Calculated properties

When rhombohedral V$_{2}$WNb$_{2}$C$_{5}$ (space group R$\bar{3}$m) (-1% equibiaxial strain in (0001)) is calculated with DFT (PBEsol), the mean density of states in a window of roughly ±0.2 eV centred on E$_{F}$ is 0.502 states/eV per atom, the strain energy E$_{s}$ is 3.506 meV/atom and the average in-plane normal stress (+ tensile, − compressive) is -5.593 GPa. We ran PBE+D3(BJ) on Ti2VSnSe8 (space group P-3m1) and found that its ρ is 5.772 g/cm3, its mean nearest-neighbour (NN) spacing is 2.576 angstrom, its length of lattice vector a is 3.566 angstrom, its lattice constant c is 23.43 angstrom and its Ti-site bond length averaged over the 6 nearest neighbours is 2.560 angstrom. When orthorhombic Re$_{2}$AlB$_{2}$ (space group Cmmm) (with the lattice vectors of Mn$_{2}$AlB$_{2}$) is calculated with AM05, the mean density of states in a window of roughly ±0.2 eV centred on E$_{F}$ is 0.253 states/eV per atom. When orthorhombic Au$_{7}$Ag (space group Pmmm) (-0.75% [001] uniaxial strain) is calculated with DFT (PBEsol), the cell volume per atom is 16.9 Å³ per atom. Experimentally, CsFeF3 (P63/mmc) has a saturation moment per atom of 0.262 μB (6H). We ran r2SCAN meta-GGA on 6H-CsFeF$_{3}$ and found that its total magnetic moment per atom is 0.54 Bohr magnetons per atom. Measurements on TiAl (P4/mmm) find a formation enthalpy of -75 kJ/mol. We ran r2SCAN meta-GGA on monoclinic TiAl (titanium aluminide) (space group P2/m) and found that its heat of formation is -0.37 eV atom⁻¹. We ran PET-OMat-S (machine-learned potential) on FeNi7 (space group Cmmm) (-1.2% uniaxial strain along [001]) and found that its strain energy E$_{s}$ is 1.321 meV/atom and its uniaxial stress (+ tensile, − compressive) is -3.312 GPa. When layered LiCoO2 (space group R-3m) is calculated with PBE0, the theoretical E$_{g}$ is 4.85 eV. We ran PBE+SOC on orthorhombic NiSi (nickel monosilicide) (space group Pnma) (with the lattice vectors of PtSi) and found that its mean density of states in a window of roughly ±0.4 eV centred on E$_{F}$ is 0.384 states/eV per atom. We ran DFT (PBEsol) on hexagonal Cr$_{3}$Fe$_{3}$Sn$_{2}$ (space group P$\bar{6}$m2) and found that its mean density of states in a window of roughly ±0.2 eV centred on E$_{F}$ is 0.768 states/eV per atom, its spin polarization near E$_{F}$ is 14.61 % and its largest local spin magnetic moment μ$_{spin}$ is 2.072 μ_B. We ran DFT (PBEsol) on triclinic InGa$_{3}$Al$_{2}$P$_{2}$As$_{4}$ (space group P1) and found that its longest As bond length in the first coordination shell is 2.603 angstrom. When monoclinic ordered GaAs$_{0.75}$P$_{0.25}$ (space group Cm) (-3% equibiaxial strain in (001)) is calculated with DFT-LDA, the harmonic mean of the directional hole effective masses is 0.151 m_e, the strain energy E$_{s}$ is 19.28 meV/atom and the average in-plane normal stress (+ tensile, − compressive) is -4.960 GPa. We ran rVV10 on orthorhombic ordered W$_{0.5}$Mo$_{0.5}$Te$_{2}$ (space group Pmma) and found that its bulk elastic modulus is 40 GPa. When hexagonal HgSn$_{3}$ (space group P6$_{3}$/mmc) is calculated with DFT (PBEsol), the heat of formation is 0.01 eV atom⁻¹. When MnSe (space group Cmc21) (+2% uniaxial strain along [010]) is calculated with DFT (PBEsol), the total magnetic moment per atom is 0.00 Bohr magnetons per atom. When Mn2ZrTiO6 (space group R3) is calculated with SevenNet-0 (machine-learned potential) (remark: not the ground state), the elastic stiffness coefficient c$_{44}$ is 41.70 GPa, the Poisson's ratio ν$_{H}$ in the Hill approximation is 0.355, the longitudinal sound velocity v$_{l}$ (polycrystalline) is 6.300 km s⁻¹, the speed of sound (shear waves, polycrystal) is 2.990 km s⁻¹ and the Debye temperature derived from elastic moduli is 438.3 K. When InGaZnO4 (space group R3m) (+1.5% biaxial strain in the (0001) plane) is calculated with PBE+D3(BJ), the strain energy E$_{s}$ is 4.106 meV/atom and the average in-plane normal stress (+ tensile, − compressive) is 3.563 GPa. We ran DFT (PBE) on rhombohedral LuSc$_{3}$Ga$_{2}$Al$_{2}$O$_{12}$ (space group R3) (+1.2% [0001] uniaxial strain) (remark: without LO-TO splitting) and found that its highest optical phonon frequency at Γ is 679 cm^-1. We ran r2SCAN meta-GGA on LaLuO3 (space group C2/m) (+2% uniaxial strain along [100], other dimensions held) and found that its average electron effective mass is 1.28 m_e. We ran DFT (PBE) on a freestanding sheet of GeSb$_{2}$Te$_{4}$ (GST124) (in-plane strain: +0.75%, biaxial) (remark: doubtful) and found that its E$_{vac}$ − E$_{VBM}$ is 4.62 eV. We ran r2SCAN+D3(BJ) on hexagonal NbReS$_{2}$Te$_{2}$ (space group P$\bar{6}$m2) and found that its cell volume per atom is 22.2 Å³ per atom. We ran GLLB-SC on Al4PAs2Sb (space group Pmm2) (+1% uniaxial strain along [001], other dimensions held) and found that its theoretical E$_{g}$ is 1.73 eV. In experiments on CdZnSe2 (alloy, F-43m), the band gap is 2.1 eV (experimental value quoted from Adachi's 2009 compilation). We ran DFT (PBE) on CdZnSe2 (space group R3m) and found that its theoretical E$_{g}$ is 0.59 eV. We ran DFT (PBEsol) on cubic Ca$_{2}$FeCoO$_{6}$ (space group Fm$\bar{3}$m) (with the lattice vectors of Sr$_{2}$FeCoO$_{6}$) and found that its total magnetic moment per atom is 0.57 Bohr magnetons per atom.